First-principles data

With r2SCAN+rVV10, we obtain for hafnium zirconium nitride (Hf2ZrN4) [Pnma] a density of 10.40 g/cm³, an energy above competing phases of 51 meV/atom and a cohesive energy of 7.39 eV/atom.

Calculations on the (10-12) surface of θ-Ni2Si [P63/mmc] (no spin) with r2SCAN meta-GGA yield a work function of 5.0 eV. Measurements on Ni2Si (Pnma) find a work function of 4.94 eV.

With AFQMC on cohesion (with the RPA's size correction), we obtain for copper aluminum tin selenide (CuAlSnSe4) [I-4] a cohesive energy by AFQMC of 3.64 eV per atom and a share of the cohesive energy that comes from correlation of 46.1 %.

With r2SCAN+rVV10, we obtain for ilmenite NaSbO3 [R-3] a shear modulus of 44 GPa and a Young's modulus of 113 GPa.

Calculations on LaPt6B2 [P6/mmm] with r2SCAN meta-GGA yield a density of 14.54 g/cm³, an energy above competing phases of -74 meV/atom, a cohesive energy of 6.36 eV/atom and a states at Fermi level of 0.30 per eV per atom.

With r2SCAN meta-GGA, we obtain for TaAu [P4/mmm] a formation energy of 0.0 eV per atom.

With r2SCAN meta-GGA, we obtain for the Pd-Ag compound Pd7Ag3 [C2/m] (NM calculation) a bulk modulus of 157 GPa.

With r2SCAN meta-GGA, we obtain for BiTiRuO6 [P312] a net magnetic moment of 0.0 μB per atom.

With r2SCAN meta-GGA, we obtain for zirconium germanide (Zr3Ge2) [P4/mbm] a bulk modulus of 131 GPa.

With r2SCAN meta-GGA, we obtain for Cu1 Fe1 O5 P1 [Pnma] a volume of 11 Å³ per atom. Experiment gives it a volume of 10.77 Å³/atom (diffraction).

Calculations on ordered MoSe0.5S1.5 [P3m1] with r2SCAN+rVV10 yield a formation energy of -0.9 eV per atom.

Calculations on titanium tantalum nitride (Ti3TaN2) [Cmcm] with r2SCAN meta-GGA yield a density of 7.76 g/cm³, an energy above competing phases of 64 meV/atom, a cohesive energy of 6.60 eV/atom and a states at Fermi level of 0.40 per eV per atom.